Ru11Pt [Pmm2], -0.75% uniaxial strain along [100] / PBE / volume 13.8 Å³/atom
LiV₃Mn₂O₈ [C2/m] / PBE+U / volume 11.3 Å³/atom
HfZr3Si8 [Amm2] / PET-OMAD-S (machine-learned potential) / volume 16.2 Å³/atom
Mo3ReS4Se4 [P3m1], +2% biaxial strain in the (0001) plane / GFN1-xTB (tight binding) (remark: doubtful: it relaxed to a cell whose proportions differ from the given one's by over 8%) / volume 19.4 Å³/atom
B₃PSb₂ [P3m1], under biaxial strain of -1% in the (0001) plane / SevenNet-0 (machine-learned potential) / volume 16.2 Å³/atom
RbScNb₂O₆ [I4̄2m] / PBEsol / volume 12.2 Å³/atom
Ag₂Li₃F₅ [I4/mmm], at 3 GPa / PET-MAD-S 1.6 (machine-learned potential) (remark: doubtful: it relaxed to a cell whose proportions differ from the given one's by over 8%) / volume 10.3 Å³/atom
Zr₁₀Al₃Sb₃ [P6̄2m], under biaxial strain of +2.4% in the (0001) plane / SevenNet-l3i5 (machine-learned potential) / volume 22.4 Å³/atom
Pb₂SnTiS₆ [Fm3̄m] / LDA / volume 22.3 Å³/atom
GeSi₅ [P3m1] / r2SCAN / volume 20.5 Å³/atom
BaAg₂ZrTe₄ [Cmm2] / r2SCAN / volume 35.2 Å³/atom
Hg₂SnSe₄ [I4̄], under biaxial strain of -2% in the (001) plane / MACE-MPA-0+D3(BJ) (machine-learned potential) / volume 27.8 Å³/atom; vs measured: unstrained Hg2SnSe4 (I-4): volume 27.55 Å³/atom (diffraction)